First-principles data

Crystal & Symmetry & Case & experiment & Theory & Remark & Result \\
\hline
AuLa$_2$Sr & P4mm & - & - & GGA-PBEsol & - & volume 32.3 Å³/atom \\
Zr$_2$C & P$\bar{3}$1m & - & - & PET-OMat-S (machine-learned potential) & without LO-TO splitting & top optical phonon 560 cm-1 \\
Cd2GeSiP4 & I-4 & - & - & r²SCAN & - & hole mass (harmonic mean over directions) 0.268 m_e \\
Au$_4$CuY & R3m & - & - & HSEsol & - & density of states within about 0.2 eV of the Fermi level 0.470 states/eV per atom \\
Sb2SnSe5 & P1 & - & - & rev-vdW-DF2 & - & mean electron mass 0.71 m_e \\
AlGa$_2$In$_2$As$_5$ & R3m & - & - & r²SCAN+SOC & - & energy of formation -0.44 eV/atom \\
half-Heusler PdYSb & F$\bar{4}$3m & (001)-plane biaxial strain: -2.4% & - & optB86b-vdW & - & volume 22.9 Å³/atom \\
Ge3Si3C2 & Pmm2 & at 1.5 GPa & - & HSE06 & - & volume 15.6 Å³/atom \\
CsRb3K2Tl2Te4 & Pm & - & - & HSE06 & - & mean distance from the K site to its 3 nearest neighbours 3.541 Å \\
La3Tl3S3TeSe2 & Cm & - & - & r²SCAN & - & lattice constant a 7.602 Å; lattice constant b 13.17 Å; lattice constant c 8.068 Å; density 6.117 g/cm³; mean distance to the nearest neighbour 3.036 Å; β of the conventional cell 108.4 ° \\
InAuNi$_2$ & P4/mmm & - & - & AM05 & doubtful & mean Fermi velocity 3.649 10⁵ m/s \\
NiPdNbTa & P4mm & - & - & HISS+SOC & - & theoretical band gap 0.00 eV \\
PbTiF6 & Fm-3m & +3% uniaxial strain along [001] & - & HSE06 & - & theoretical band gap 5.58 eV \\
ZrRhSb & F-43m & +0.5% biaxial strain in the (110) plane & - & PBEsol+DMFT & - & theoretical band gap 1.05 eV \\
Heusler TiCo$_2$Mn & Fm$\bar{3}$m & - & - & GGA-PBEsol & - & net moment 1.22 μB/atom \\
Mo$_2$Ti$_3$ & I4/mmm & - & - & r²SCAN+D3(BJ) & - & energy of formation -0.04 eV/atom \\
Mg$_3$N$_2$ & P6$_3$/mmc & (0001)-plane biaxial strain: +1% & - & SCAN+rVV10 & - & volume 12.5 Å³/atom \\
2H-AlCuO$_2$ & - & - & AlCuO2 (R-3m): static permittivity = 5.5 (single crystal, along c, polarized infrared reflectance) & r²SCAN & - & static permittivity 9.0 \\
Sn$_2$BO$_3$Br & P321 & - & - & r²SCAN & without LO-TO splitting & top optical phonon 1194 cm-1 \\
CuRu$_4$Ta$_3$ & Pmmm & uniaxial strain ε = +3% along [001] & - & r²SCAN & - & lattice constant a 3.185 Å; lattice constant b 4.293 Å; lattice constant c 8.891 Å; density 13.80 g/cm³; mean distance to the nearest neighbour 2.637 Å; shortest distance from Cu to its first shell of neighbours 2.673 Å \\
VO2 & Pnnm & on the lattice of MnO2 & - & LDA & - & net moment 0.33 μB/atom \\
SnCd$_6$O$_8$ & Fm$\bar{3}$m & - & - & GGA-PBEsol & - & bulk modulus 127 GPa \\
Ba4AsBr4Cl & Immm & - & - & LAK & doubtful: it includes the strain energy of another functional's geometry & energy of formation -2.38 eV/atom \\
Ca$_2$SrBaO$_8$ & C2/m & - & - & GGA-PBEsol & doubtful & mean electron mass 0.80 m_e \\